| compound | symmetry | functional | volume [Å³/atom] | experiment |
|---|---|---|---|---|
| AlCa11P9 | Iba2 | DFT-r2SCAN | 22.9 | - |
| low-temperature libethenite (copper hydroxide phosphate) | - | DFT-r2SCAN | 11.0 | volume 10.99 Å³/atom (120 K, diffraction) |
| AlRuMo2 | Immm | DFT-r2SCAN | 14.5 | - |
| Ga3Pd4Y2 | Cmce | DFT-r2SCAN | 17.8 | - |
| α-calcium chromite | - | r²SCAN+U | 11.7 | volume 11.79 Å³/atom (diffraction) |
| Sc4PBr6 | Pbam | r²SCAN+rVV10 | 27.6 | - |
| CaRaI4 | P2/c | r²SCAN+rVV10 | 45.0 | - |
| GaRh3CaSi | P-6m2 | DFT-r2SCAN | 16.6 | - |
| Bi2In3S7 | Cmc21 | r²SCAN+rVV10 | 24.5 | - |
| Ba3Zn4Si4 | Immm | DFT-r2SCAN | 23.9 | - |
| La6Sb2Se3S | C2/m | r²SCAN+rVV10 | 29.9 | - |
| Ni2SrGe2 | P4/nmm | DFT-r2SCAN | 17.2 | - |
| NbPd4Cu | C2/m | DFT-r2SCAN | 14.8 | - |
| Ga3Zr4 | P6/mmm | DFT-r2SCAN | 19.1 | - |
| C10H16N2O9S3 | P-1 | r²SCAN+rVV10 | 9.3 | - |
| Sr5In2Ge | I4/mcm | DFT-r2SCAN | 37.1 | - |
| Ta4NbRh5 | P4/mmm | DFT-r2SCAN | 15.6 | - |
| BaSrCa2Au | P4/mmm | DFT-r2SCAN | 43.7 | - |
| AgTlLi2Cl6 | R3 | DFT-r2SCAN | 22.3 | - |
| Ni4GeSb | Cmcm | DFT-r2SCAN | 13.1 | - |
| PaK2RbS4 | P2/m | r²SCAN+rVV10 | 29.4 | - |
| Fe5Ca2B4 | Fmmm | DFT-r2SCAN | 12.1 | - |
| ScAsSe | Pnma | DFT-r2SCAN | 19.8 | - |
| Be2AgCsCl6 | C2/c | r²SCAN+rVV10 | 27.4 | - |
| TaRb3Po3Se | R3m | r²SCAN+rVV10 | 42.1 | - |
| Y6SbP3S2 | C2/m | DFT-r2SCAN | 23.5 | - |
| NiSe4 | P21/c | r²SCAN+rVV10 | 21.4 | - |
| Rb2SnSb2Se6 | P-3 | r²SCAN+rVV10 | 31.9 | - |
| C16H24N2NiO14S2 | P-1 | r²SCAN+rVV10 | 9.3 | - |
| Au5AgCu4 | P4/mmm | DFT-r2SCAN | 15.1 | - |
| Ta3Zr4 | I4/mmm | DFT-r2SCAN | 20.9 | - |
| PdGaAl | F-43m | DFT-r2SCAN | 17.1 | - |